## In3Ga3PAs5 [Pmm2, No. 25]
r²SCAN+SOC results
cell volume per atom: 25 Å³/atom

## Zn3In2Te2 [R-3m, No. 166], lattice fixed to that of Ni3In2Te2
DFT-LDA results
remark: doubtful
density of states within about 0.2 eV of the Fermi energy: 0.370 states/eV per atom

## SnSi3 [P-3m1], on the lattice of GeSi3
GFN1-xTB (tight binding) results
remark: without LO-TO splitting
highest Γ-point phonon frequency: 520 1/cm

## TiCo2ZnGe2 [P-3m1, No. 164]
GGA-PBEsol results
ΔHf: -0.3 eV per atom

## YTaB4 [P6/mmm]
r2SCAN meta-GGA results
ρ: 8.390 g/cm³
average nearest-neighbour interatomic distance: 2.064 Å
length of lattice vector a: 3.138 Å
lattice constant c: 7.264 Å
average of the 12 shortest interatomic distances from the Ta site: 2.451 Å

## ordered Cs0.5Na0.5HI2 [I422, No. 97]
DFT-LDA results
CBM effective mass: 0.32 m_e

## Ta2HfC2Si [I4mm], on the lattice of Ta2NbC2Si
PET-MAD-S 1.6 (machine-learned potential) results
min. optical phonon freq. at Γ (imag. as negative): 81.42 1/cm

## AgNa2LaI6 [R3]
SevenNet-l3i5+D3(BJ) (machine-learned potential) results
cell volume per atom: 37 Å³/atom

## rock-salt silver chloride, uniaxially strained by -1.6% along [111]
GGA-PBEsol results
min. optical phonon freq. at Γ (imag. as negative): 111.6 1/cm
mean clamped-ion dielectric constant: 5.530
long-wavelength refractive index n∞ averaged over polarisation directions: 2.352
Δn (ne − no): -0.019
expt.: unstrained AgCl (Fm-3m): electronic permittivity = 4 (square of refractive index), refractive index = 1.9803 (at 10000 nm, 297.05 K)

## ordered Nb2Te0.75S0.25 [I4mm, No. 107]
r²SCAN+rVV10+SOC results
density of states within about 0.4 eV of the Fermi energy: 0.600 states/eV per atom
enthalpy of mixing ΔH_mix from the P4/nmm end members Nb2Te and Nb2S: 7.089 meV/atom

## FeCoSn2Si2 [C2, No. 5]
HSE06 hybrid DFT results
polycrystalline transverse sound velocity: 3.280 km/s
elastic-constant Debye temperature TD: 443.2 K

## InB4N5 [Imm2]
GGA-PBEsol results
harmonic mean of the directional hole effective masses: 1.010 m_e
G_VRH: 216.5 GPa
E_Hill: 524.9 GPa
νH: 0.212
longitudinal sound velocity vl (polycrystalline): 10.69 km/s

## La3O4I [P4/mmm, No. 123]
r2SCAN meta-GGA results
ΔHf: -3.5 eV per atom

## Ni4Mn3Cu [Fmm2, No. 42]
AM05 results
remark: doubtful: it includes the strain energy of another functional's geometry
ΔHf: 0.2 eV per atom

## Mg3PdZn2 [P4/mmm]
r²SCAN+D3(BJ)+SOC results
cell volume per atom: 16 Å³/atom

## Na2CdGeS4 [I-4, No. 82]
MACE-MPA-0 (machine-learned potential) results
cell volume per atom: 26 Å³/atom

## HfAu2Mg [P4/mmm, No. 123]
r²SCAN+SOC results
density of states within about 0.2 eV of the Fermi energy: 0.647 states/eV per atom
Fermi velocity averaged over the Fermi surface: 5.143 10⁵ m/s

## Hf2SSe2Te [P3m1], on the lattice of Ge2SSe2Te
rev-vdW-DF2 results
calculated band gap: 0.0 eV

## MoPt [P4/mmm, No. 123]
HSE06 hybrid DFT results
density of states within about 0.2 eV of the Fermi energy: 0.680 states/eV per atom
Fermi velocity averaged over the Fermi surface: 5.130 10⁵ m/s

## vacancy-ordered double perovskite rubidium hexachlorostannate, uniaxially strained by -2% along [001]
evGW0@r²SCAN results
calculated lowest direct bandgap: 5.718 eV
expt.: unstrained Rb2SnCl6 (Fm-3m): optical gap = 4.42 eV (powder, diffuse reflectance)

## hexagonal close-packed aluminum, uniaxially strained by +1.6% along [0001]
r2SCAN meta-GGA results
remark: without LO-TO splitting
highest Γ-point phonon frequency: 322 1/cm

## InGa4Bi5 [I-4m2]
r2SCAN meta-GGA results
ρ: 7.168 g/cm³
average nearest-neighbour interatomic distance: 2.774 Å
length of lattice vector a: 4.552 Å
lattice constant c: 32.17 Å
average of the 4 shortest interatomic distances from the Bi site: 2.788 Å

## AuPb [P2_1/m, No. 11]
GGA-PBEsol results
bulk modulus K: 76 GPa

## ordered Al0.75In0.25P0.25As0.25Sb0.5 [Cm, No. 8]
MACE-MPA-0 (machine-learned potential) results
G_VRH: 27.40 GPa
E_Hill: 71.21 GPa
maximum phonon frequency at Γ (simulation cell): 367.1 1/cm
enthalpy of mixing ΔH_mix from the I-42m end members In4PAsSb2 and Al4PAsSb2: 4.573 meV/atom
νH: 0.300
estimated Vickers hardness (empirical correlation): 4.137 GPa

## SrLuCo4Ge4 [Cmmm, No. 65]
HSE06 hybrid DFT results
calculated band gap: 0.0 eV

## Sc2AsTe [P6_3/mmc, No. 194], ε_biax = -3% in the (0001) plane
r²SCAN+D3(BJ)-ATM results
cell volume per atom: 22 Å³/atom

## K3BrCl2F6 [C2/m]
DFT-LDA results
remark: doubtful: it includes the strain energy of another functional's geometry
enthalpy of mixing ΔH_mix from the R-3m end members KClF2 and KBrF2: 0.696 meV/atom

## Cu2InBS4 [I-4, No. 82]
DFT-LDA results
calculated band gap: 1.1 eV

## CdGaSbS [R3m, No. 160]
PET-MAD-S 1.6 (machine-learned potential) results
ΔHf: -0.5 eV per atom

## ordered Mg0.2Cd0.2Zn0.6S [R3m, No. 160], uniaxially strained by +2% along [1-100]
r2SCAN meta-GGA results
min. optical phonon freq. at Γ (imag. as negative): 35.72 1/cm

## manganese aluminum (MnAl) [P4/mmm, No. 123], 10 GPa
HSE06 hybrid DFT results
net magnetic moment μ: 1.7 μB per atom

## thortveitite-type Sc2Ge2O7 [C2/m], +0.75% biaxial strain in the (100) plane
r2SCAN meta-GGA results
strain-induced change in total energy: 0.886 meV/atom
⟨σ∥⟩ (tension positive): 1.518 GPa